Calculated properties

PBEsol+DMFT gives MoWTi₂C₄ (space group P2/m, no. 10) a theoretical band gap of 0.0 eV.
PET-MAD-S 1.6 (machine-learned potential) predicts that Nb₃C₂ (space group P3̄m1, no. 164) has a formation energy of -0.6 eV/atom.
GGA-PBEsol gives RhEuSi (space group P4/nmm, no. 129) (remark: without LO-TO splitting) a highest zone-center phonon of 344 cm-1.
PET-MAD-S 1.6 (machine-learned potential) predicts that SnTa (space group Cmmm, no. 65) has a volume of 23 Å³/atom.
optB88-vdW predicts that CoFeNbSi (space group F4̄3m, no. 216) has a lowest optical phonon at the zone centre (negative if imaginary) of 196.3 cm⁻¹.
GGA-PBEsol gives AuAgCa₂ (space group Fm3̄m, no. 225) (remark: without LO-TO splitting) a highest zone-center phonon of 205 cm-1.
r²SCAN predicts that 2H delafossite silver aluminium oxide (under biaxial strain of +1.5% in the (112̄0) plane) has a theoretical smallest direct gap of 2.688 eV.
r²SCAN gives RhCo₄ (space group I4/m, no. 87) (under biaxial strain of -1% in the (001) plane) (remark: doubtful: two programs disagree under PBEsol) a mean in-plane stress, positive in tension of -2.346 GPa.
PET-OMat-S (machine-learned potential) gives ZrNi2Cu3 (space group P6/mmm) a volume of 13 Å³/atom.
r²SCAN gives GaRh₂Mg (space group Fm3̄m, no. 225) a density of 8.973 g/cm³, a mean distance to the nearest neighbour of 2.622 Å, a lattice constant a of 6.055 Å and a mean distance from the Ga site to its 8 nearest neighbours of 2.622 Å.
GGA-PBEsol gives CuAsS₂ (space group Pnma, no. 62) (remark: doubtful) a static dielectric constant of 31.
HSE predicts that ordered Sn₀.₂₅Si₀.₇₅O₂ (space group Pmmm, no. 47) has a theoretical band gap of 5.1 eV.
r²SCAN predicts that Co₂ZrGe (space group Immm, no. 71) has a density of 8.509 g/cm³, a mean distance to the nearest neighbour of 2.612 Å and a mean distance from Zr to its 8 nearest neighbours of 2.614 Å.
MS-PBEl gives ordered Ta₀.₆₂₅Nb₀.₃₇₅ (space group P4/mmm, no. 123) (remark: doubtful: it includes the strain energy of another functional's geometry) a formation energy of 0.0 eV/atom.
GGA-PBEsol predicts that AlInZnS₄ (space group I4̄, no. 82) ((100) biaxial strain, ε_∥ = +3%, ε_⊥ = 0) has an energy relative to the unstrained cell of 11.03 meV/atom and a mean in-plane stress, positive in tension of 2.519 GPa.
r2SCAN+D3(BJ) predicts that Zn₃HgTe₃S (space group Cm, no. 8) has an electron effective mass of 0.10 m_e.
HSE predicts that VRb₂CsO₄ (space group I4̄2m, no. 121) (at 2.5 GPa) has a theoretical smallest direct gap of 5.450 eV.
r2SCAN+D3(BJ) gives Ta3NbS8 (space group R-3m) (on the lattice of Ta3NbSe8) a mean distance to the nearest neighbour of 2.490 Å and a mean distance from the S site to its 3 nearest neighbours of 2.494 Å.
GGA-PBEsol predicts that Al₄CuRh₂ (space group P4/mmm, no. 123) has a resistivity at 300 K of 14 μΩ cm.
GGA-PBEsol predicts that Ta4Au (space group Fmmm) has a volume of 17 Å³/atom.
HSE predicts that In₃CdBa (space group I4mm, no. 107) has a formation energy of -0.4 eV/atom.
SCAN gives Ir₂SbAsSe₂ (space group P2₁, no. 4) (remark: doubtful: it includes the strain energy of another functional's geometry) a formation energy of -0.5 eV/atom.
PET-OMAD-S (machine-learned potential) gives ordered W₀.₃₇₅Mo₀.₆₂₅ (space group Im3̄m, no. 229) a bulk modulus of 274 GPa.
PET-OMAD-S (machine-learned potential) predicts that Sn₂ZnMg₃O₈ (space group R3̄m, no. 166) has a volume of 11 Å³/atom.
OFR2 gives Zn₂MgSe₃ (space group P6₃mc, no. 186) a volume of 23 Å³/atom.
HSE predicts that GaPtCa₂O₆ (space group R3̄, no. 148) (at 16 GPa) (remark: without LO-TO splitting) has a highest zone-center phonon of 853 cm-1.
r2SCAN+rVV10 gives In₃NaP₂Te₂ (space group P4̄m2, no. 115) (under biaxial strain of -2% in the (001) plane) an energy relative to the unstrained cell of 5.033 meV/atom and a mean in-plane stress, positive in tension of -1.337 GPa.
HSE12 gives L10 CuAu (uniaxially strained by -2.4% along [001]) a volume of 15 Å³/atom. Experimentally, unstrained CuAu (P4/mmm) has a volume of 14.39 Å³/atom (diffraction).
r2SCAN+rVV10 predicts that Al₉Cu₂Sr (space group P6/mmm, no. 191) has a density of states within about 0.4 eV of the Fermi level of 0.381 states/eV per atom.
r²SCAN gives Al₅GaN₆ (space group P31m, no. 157) a theoretical band gap of 4.4 eV.
LAK gives NaNCO (space group R3m, no. 160) a volume of 13 Å³/atom. Measurements on NaNCO (R3m) find a volume of 13.93 Å³/atom (diffraction).
GGA-PBEsol predicts that IrB₄ (space group R3̄m, no. 166) has a formation energy of 0.1 eV/atom.